DFT results

r2SCAN+D3(BJ)-ATM+SOC predicts that InS in Fm$\bar{3}$m, cubic has a compression modulus of 67 GPa. Measurements on GeTe (Fm-3m) find a volume of 27.16 Å³/atom (diffraction). LDA gives cubic GeTe in Fm$\bar{3}$m, cubic a volume of 25 Å^3/atom. PBE gives MgCd$_{3}$O$_{4}$ in Cm, monoclinic a volume of 16 Å^3/atom. MS2 gives Cd$_{2}$MgS$_{2}$Se in P3m1, trigonal (remark: doubtful: it includes the strain energy of another functional's geometry) a formation enthalpy of -0.9 eV atom⁻¹. PBE predicts that Li$_{2}$NaGa$_{2}$ in I4/mmm, tetragonal (with the lattice vectors of Li$_{2}$SrGa$_{2}$) has a N(E) within ~0.2 eV of E$_{F}$ of 0.445 states/eV per atom. MACE-MPA-0 (machine-learned potential) predicts that Zr$_{4}$HfCN$_{4}$ in R3m, rhombohedral has a frequency of the lowest Γ-point optical mode (negative values denote imaginary frequencies) of 80.05 cm^-1. GW (G0W0@PBE) gives GeSi2 in P-3m1 a theoretical minimum direct band gap of 1.754 eV. SCAN gives an ultrathin sheet of BiTeCl (uniaxial strain of +1.6% parallel to the shortest primitive vector) a strain-induced change in total energy of 0.796 meV/atom and a σ$_{2D}$ (uniaxial, tensile positive) of 0.369 N/m. optB88-vdW predicts that SnGe$_{7}$Si$_{2}$ in R3m, rhombohedral has a N(E) within ~0.2 eV of E$_{F}$ of 0.045 states/eV per atom. PBE+U predicts that Li$_{2}$HgCrF$_{7}$ in Ima2, orthorhombic has a total magnetic moment per atom of 0.3 Bohr magnetons per atom. PBEsol+SOC gives CsCl-type RbI in Pm-3m (remark: doubtful) a direction-averaged hole mass m$_{h}$ (harmonic mean) of 0.765 m_e. PBE predicts that InGaAl2Sb4 in Cm, No. 8 (remark: without LO-TO splitting) has a highest phonon wavenumber at q = 0 (without LO–TO splitting) of 300 cm^-1. LDA predicts that Ti$_{3}$IrSi$_{4}$ in Pm, monoclinic has a volume of 14 Å^3/atom. PBEsol gives CuCo2BiO4 in C2/m (at 20 GPa) a longest Cu bond length in the first coordination shell of 2.048 Å and a volume change of -9.189 %. PBEsol predicts that In$_{3}$AlP$_{2}$As$_{2}$ in Pmm2, orthorhombic has a formation enthalpy of -0.3 eV atom⁻¹. PBEsol predicts that BAl$_{3}$P$_{2}$As$_{2}$ in P3m1, trigonal has a direction-averaged hole mass m$_{h}$ (harmonic mean) of 0.293 m_e, an isotropic shear modulus μ (Hill approximation) of 47.44 GPa, an aggregate Young's modulus Y (VRH) of 120.5 GPa, a C$_{11}$ of 150.9 GPa and a C$_{12}$ of 52.56 GPa. r2SCAN predicts that rutile-type CaBr$_{2}$ in P4$_{2}$/mnm, tetragonal (remark: without LO-TO splitting) has a highest phonon wavenumber at q = 0 (without LO–TO splitting) of 209 cm^-1. PBEsol predicts that Ta$_{2}$NbC$_{3}$ in P$\bar{3}$m1, trigonal has a N(E$_{F}$) of 0.287 states/eV per atom. r2SCAN+rVV10 predicts that W$_{2}$MoReS$_{8}$ in P3m1, trigonal has a N(E) within ~0.4 eV of E$_{F}$ of 0.275 states/eV per atom. PBE predicts that GeSi2N4 in P21/m has a shortest Ge nearest-neighbour distance of 1.829 Å and a longest Ge bond length in the first coordination shell of 1.865 Å. PBEsol gives LaSi$_{2}$TaO$_{8}$ in I$\bar{4}$m2, tetragonal (2.5 GPa) a frequency of the lowest Γ-point optical mode (negative values denote imaginary frequencies) of 71.99 cm^-1. PET-OMat-S (machine-learned potential) gives PtPd$_{2}$Ni$_{5}$Si$_{8}$ in Pm, monoclinic (biaxial ε$_{∥}$ = -1.5%, (100) plane) a strain-induced change in total energy of 3.532 meV/atom and a mean biaxial stress (tension positive) of -2.883 GPa. PBEsol predicts that CoCu$_{2}$Al in R$\bar{3}$m, rhombohedral has a N(E) within ~0.2 eV of E$_{F}$ of 0.674 states/eV per atom, an average electron speed at the Fermi level of 3.569 10⁵ m/s, a spin polarization near E$_{F}$ of -44.46 % and a maximum local spin moment of 1.596 μB. HSE06 gives HfTi3O8 in Cm a theoretical band gap of 4.4 eV. HSE06 gives Cd3SeTe2 in P3m1 a theoretical minimum direct band gap of 1.181 eV. LDA predicts that PtNi6 in C2/m (spins alternating (010) planes) has a maximum local spin moment of 0.309 μB and a ΔE relative to the ferromagnetic (FM) start of 26.98 meV per Ni atom. PBE+D3(BJ) gives HfVSe$_{4}$ in P2/m, monoclinic (biaxial ε$_{∥}$ = -1.5%, (100) plane) a volume of 21 Å^3/atom. r2SCAN gives Hf$_{3}$Cu$_{4}$Ge$_{2}$ in P$\bar{6}$2m, hexagonal a volume of 15 Å^3/atom. SevenNet-l3i5 (machine-learned potential) predicts that Y$_{6}$ScGaN$_{8}$ in C2/m, monoclinic has a frequency of the lowest Γ-point optical mode (negative values denote imaginary frequencies) of 24.53 cm^-1. r2SCAN predicts that HfZrO$_{4}$ in R$\bar{3}$m, rhombohedral has a theoretical band gap of 4.0 eV. r2SCAN predicts that In2SeS in Pmn21 has a formation enthalpy of -0.7 eV atom⁻¹. SevenNet-0 (machine-learned potential) gives BaY$_{2}$CuO$_{5}$ in Immm, orthorhombic (remark: without LO-TO splitting) a highest phonon wavenumber at q = 0 (without LO–TO splitting) of 706 cm^-1.